DFT results

compound & space group & case & functional & remark & result & experimental value \\
\hline
InGaP2 & Amm2 & - & r²SCAN & - & average electron effective mass 0.10 m_0 & InGaP2 (alloy, F-43m): electron mass 0.092 m_e (film, optically detected cyclotron resonance) \\
Rb2SbCl6 & - & (111) film, about 12 Å thick, with Cs for the outermost Rb & r²SCAN+D3(BJ) & - & workfunction 5.1 eV & - \\
aluminium (Al) & - & - & r²SCAN & - & electronic DOS in a window of about ±0.4 eV centered on the Fermi energy 0.369 states/eV per atom & - \\
LaBi$_2$Pb & P4/mmm & - & GGA-PBEsol & - & average volume per atom 30 Å³/atom & - \\
Zn$_2$SnGeO$_6$ & Ima2 & - & GGA-PBE & - & volumetric mass density 4.374 g/cm^3; average nearest-neighbor distance ⟨d$_{NN}$⟩ 1.870 Å; a 5.898 Å; b 10.15 Å; c 10.61 Å; Ge–neighbour distance averaged over the 4 closest atoms 1.769 Å & - \\
niobium hemicarbide (Nb$_2$C) & Pnma & point defect $\mathrm{B_{i}}^{0}$, 24-atom supercell & GGA-PBEsol & - & maximum change in position of a host atom 0.077 Å & - \\
AlVO4 & I-4m2 & (100) surface, 7.4 Å film & GGA-PBE & - & average nearest-neighbor distance ⟨d$_{NN}$⟩ 1.756 Å; slab thickness between the outermost nuclei 8.514 Å; shortest nearest-neighbor distance 1.585 Å & - \\
Sr$_2$SnS$_4$ & Ama2 & point defect $\mathrm{V_{Sr}}^{0}$ (7-fold site), pure-element reservoirs, 28-atom supercell & LDA & doubtful: it includes the strain energy of another functional's geometry & defect formation enthalpy ΔH$_f$ 6.7 eV & - \\
Ge$_5$Si(11$\bar{2}$0) slab & P3m1 & 8.1 Å slab, dangling bonds saturated with H & r²SCAN & - & VBM depth below vacuum 4.7 eV & - \\
ordered W$_{0.5}$Mo$_{0.5}$Te$_2$ & Cm & 2D sheet, thickness 1 layer & optB88-vdW & doubtful: it includes the strain energy of another functional's geometry & formation energy from the elements 0.0 eV/atom & - \\
InGaAsP & Pmc2$_1$ & - & PBEsol+D3(BJ) & doubtful: it includes the strain energy of another functional's geometry & formation energy from the elements -0.2 eV/atom & - \\
WSn3O8 & Pmmm & - & revPBE & - & electronic DOS in a window of about ±0.4 eV centered on the Fermi energy 0.323 states/eV per atom & - \\
RbMo3Te3 & P63/m, hexagonal & - & HSE & - & theoretical energy of the lowest unoccupied state relative to the highest occupied state 0.000 eV & - \\
ordered Cd$_{0.5}$Zn$_{0.5}$Se & R3m & point defect $\mathrm{Ga_{Cd}}$, substitution level 1/7 & SevenNet-l3i5 (machine-learned potential) & - & substitution energy -0.2 eV & - \\
FeNi(11$\bar{2}$0) slab & R$\bar{3}$m & slab thickness = 8.8 Å & EAM (force field) & - & surface energy per unit area 1.9 J/m2 & - \\
hexagonal germanium(IV) oxide & - & - & GGA-PBE & - & a 5.086 Å; c 5.788 Å; volumetric mass density 4.020 g/cm^3; average nearest-neighbor distance ⟨d$_{NN}$⟩ 1.780 Å; shortest nearest-neighbor distance 1.780 Å & a = 4.986, c = 5.647 Å (hexagonal), density 4.228 g/cm³ (α-quartz type, 298 K) \\
zinc-blende InAs & F-43m & Mg substituting for In, 25% Mg & GGA-PBE & doubtful & total spin magnetic moment of the cell 0.341 Bohr magnetons; largest on-site spin moment 0.032 Bohr magnetons & - \\
Al$_2$GaAs$_3$(100) slab & I$\bar{4}$m2 & slab thickness = 6.0 Å & HSE & - & theoretical lowest direct band-gap energy E$_{dir}$ 1.246 eV & - \\
In$_2$Ga$_2$SSe$_3$ & P3m1 & point defect $\mathrm{As_{S}}$, substitution level 1/4 & PBE+D3(BJ) & - & a 3.879 Å; c 15.88 Å; average distance from the dopant site to its 3 nearest neighbors 2.466 Å; relative change in volume per atom -0.448 % & - \\
SrMgF4 & Cmc21 & (010) surface, 14.7 Å film & PBE0@PBE & - & electron affinity χ 1.0 eV & - \\
aktashite (Cu$_6$Hg$_3$As$_4$S$_{12}$) & - & - & GGA-PBEsol & - & a 13.63 Å; c 9.249 Å & a = 13.73, c = 9.329 Å (aktashite) \\
zinc-blende BP & F-43m & neutral P vacancy, 32-atom cell & PBE+D3(BJ) & doubtful & theoretical widest DOS gap near the Fermi level E$_F$ 0.915 eV & undoped BP (zinc blende, F-43m): band gap 2.0 eV \\
2H-tungsten(IV) telluride & P6$_3$/mmc & 2D sheet, N = 2 layers & RPBE & - & theoretical lowest direct band-gap energy E$_{dir}$ 0.980 eV & - \\
delafossite copper indium oxide(10$\bar{1}$0) slab & R$\bar{3}$m & slab thickness = 5.7 Å & GGA-PBEsol & - & average nearest-neighbor distance ⟨d$_{NN}$⟩ 1.870 Å; slab thickness between the outermost nuclei 5.179 Å; shortest nearest-neighbor distance 1.736 Å & - \\
Fe$_2$W$_2$Ni & Cmmm & - & GGA-PBE & doubtful: it includes the strain energy of another functional's geometry & ΔH$_{mix}$ relative to Fe$_4$Ni (Fmmm) and W$_4$Ni (Fmmm) 77.14 meV/atom & - \\
FeCo$_3$ & P4/mmm & - & MEAM (force field) & - & average volume per atom 11 Å³/atom & - \\
Zn2SeTe & P3m1 & - & GGA-PBE & - & bulk modulus B$_0$ 48 GPa & - \\
epsilon-tantalum(III) nitride & P$\bar{6}$2m & point defect $\mathrm{V_{N}}^{0}$, Ta-rich limit, 36-atom supercell & PET-OMat-S (machine-learned potential) & - & defect formation enthalpy ΔH$_f$ 0.6 eV & - \\
Cu$_2$InGaO$_4$ & Pmma & point defect $\mathrm{V_{In}}^{0}$, pure-element reservoirs, 32-atom supercell & r²SCAN & - & defect formation enthalpy ΔH$_f$ 6.1 eV & - \\
PtAu & P4/mmm & - & RPBE & doubtful: it includes the strain energy of another functional's geometry & ΔH$_{mix}$ from the Fm$\bar{3}$m end members Pt and Au 105.6 meV/atom & - \\
PtNiSi$_2$ & Pmn2$_1$ & - & PET-OMat-S (machine-learned potential) & - & formation energy from the elements -0.6 eV/atom & - \\
3R-tantalum disulphide & - & 2D sheet, N = 2 layers & rev-vdW-DF2 & - & electronic DOS in a window of about ±0.2 eV centered on the Fermi energy 0.784 states/eV per atom & - \\